* GaAgSe$_{2}$O$_{8}$ (C2/m), -1% equibiaxial strain in (001): r2SCAN+D3(BJ)-ATM atomic volume 12.9 A^3/atom
* CdHg3SSeTe2 (Amm2): HSE06 atomic volume 31.3 A^3/atom
* SiSSe (Cmmm): rVV10 atomic volume 24.9 A^3/atom
* Ga$_{4}$InAgS$_{4}$Se$_{4}$ (P-42m): BLYP atomic volume 27.2 A^3/atom
* Rb2NaLiTe2 (P-4m2): r2SCAN-L atomic volume 34.4 A^3/atom
* MnTi$_{4}$Hf (P-1): PET-OMat-S (machine-learned potential) atomic volume 16.7 A^3/atom
* Li$_{5}$NaCl$_{3}$Br$_{3}$ (P1): PET-OMAD-S (machine-learned potential) atomic volume 23.6 A^3/atom
* Co$_{4}$P$_{4}$SeS$_{3}$ (R3): HSE06 atomic volume 13.4 A^3/atom
* rock-salt NaBr (Fm-3m): AM05 atomic volume 27.4 A^3/atom; vs observed: volume 26.65 Å³/atom (305 K, diffraction)
* CaCO$_{3}$ (R32): PET-OMat-S (machine-learned potential) atomic volume 12.9 A^3/atom; vs observed: CaCO3 (R-3c): volume 12.27 Å³/atom (diffraction)
* LaCaNaBr$_{6}$ (P3): WC atomic volume 27.2 A^3/atom
* FeLa$_{2}$LiO$_{6}$ (R-3): optPBE-vdW (remark: not the ground state) atomic volume 11.5 A^3/atom
* HgCd$_{2}$Te$_{3}$ (Cmc2$_{1}$): PBEsol atomic volume 34.3 A^3/atom
* Cd$_{3}$Zn$_{2}$SSe$_{4}$ (Imm2), -0.75% equibiaxial strain in (001): r2SCAN atomic volume 25.4 A^3/atom
* In2GaAlSb2P2 (P1): r2SCAN atomic volume 27.0 A^3/atom
* In$_{2}$AlN$_{3}$ (Imm2): PET-MAD-S 1.6+D3(BJ) (machine-learned potential) atomic volume 13.5 A^3/atom